Calculated properties

tetragonal scheelite BiVO4 by r²SCAN (remark: without LO-TO splitting) => top zone-centre optical mode 825 cm⁻¹ [lab value: BiVO4 (monoclinic scheelite (clinobisvanite), C2/c): highest zone-centre phonon 826 cm⁻¹ (powder, Raman spectroscopy)]
rhombohedral AlCl3F6 (space group R-3) by HSE06 (remark: without LO-TO splitting) => top zone-centre optical mode 612 cm⁻¹
rhombohedral CdCl2 (space group R-3m) by r²SCAN+D4 (remark: without LO-TO splitting) => top zone-centre optical mode 230 cm⁻¹
tetragonal CdGeN2 (space group P41212) by r²SCAN (remark: without LO-TO splitting) => top zone-centre optical mode 836 cm⁻¹
rhombohedral ZnHfF6 (space group R-3) by r²SCAN (remark: without LO-TO splitting) => top zone-centre optical mode 652 cm⁻¹
rhombohedral Ca2PdTiO6 (space group R3) by r²SCAN (remark: without LO-TO splitting) => top zone-centre optical mode 645 cm⁻¹
CsNbMoO6 (space group Ima2) by HSE06 (remark: without LO-TO splitting) => top zone-centre optical mode 985 cm⁻¹
KCdScTe3 (space group Cmcm) by r²SCAN (remark: without LO-TO splitting) => top zone-centre optical mode 221 cm⁻¹
rhombohedral Be2SiO4 (space group R-3) by r²SCAN+rVV10 (remark: without LO-TO splitting) => top zone-centre optical mode 1035 cm⁻¹
YPaO4 (space group I41/amd) by r²SCAN (remark: without LO-TO splitting) => top zone-centre optical mode 664 cm⁻¹
hexagonal KSb4O6Br (space group P6/mmm) by r²SCAN+rVV10 (remark: without LO-TO splitting) => top zone-centre optical mode 750 cm⁻¹
orthorhombic AgC4N3 (space group Ima2) by r²SCAN+D4 (remark: without LO-TO splitting) => top zone-centre optical mode 2303 cm⁻¹
tetragonal Li3InP2 (space group I-42d) by r²SCAN (remark: without LO-TO splitting) => top zone-centre optical mode 417 cm⁻¹
ThTi2O6 (space group C2/c) by r²SCAN (remark: without LO-TO splitting) => top zone-centre optical mode 733 cm⁻¹ [lab value: ThTi2O6 (brannerite (monoclinic), C2/m): highest zone-centre phonon 765 cm⁻¹ (ceramic, Raman spectroscopy)]
KPd2Se3 (space group R-3m) by r²SCAN+rVV10 (remark: without LO-TO splitting) => top zone-centre optical mode 244 cm⁻¹
ferroelectric LiNbO3 by HSE06 (remark: without LO-TO splitting) => top zone-centre optical mode 915 cm⁻¹ [lab value: LiNbO3 (R-3): highest zone-centre phonon 738 cm⁻¹ (powder, Raman scattering)]
monoclinic KB3O5 (space group Cm) by r²SCAN+rVV10 (remark: without LO-TO splitting) => top zone-centre optical mode 1467 cm⁻¹
rhombohedral BaTi2SnO6 (space group R3m) by r²SCAN (remark: without LO-TO splitting) => top zone-centre optical mode 798 cm⁻¹
scheelite-type NaReO4 by r²SCAN+rVV10 (remark: without LO-TO splitting) => top zone-centre optical mode 992 cm⁻¹
cubic CsKO (space group F-43m) by r²SCAN (remark: without LO-TO splitting) => top zone-centre optical mode 167 cm⁻¹
LiLuO2 (space group R-3m) by r²SCAN (remark: without LO-TO splitting) => top zone-centre optical mode 518 cm⁻¹
LiAlF4 (space group P3121) by r²SCAN+rVV10 (remark: without LO-TO splitting) => top zone-centre optical mode 840 cm⁻¹
ZrNb2O6F2 (space group Cmm2) by r²SCAN (remark: without LO-TO splitting) => top zone-centre optical mode 949 cm⁻¹
NiAs-type MgTe (space group P63/mmc) by r²SCAN+rVV10 (remark: without LO-TO splitting) => top zone-centre optical mode 311 cm⁻¹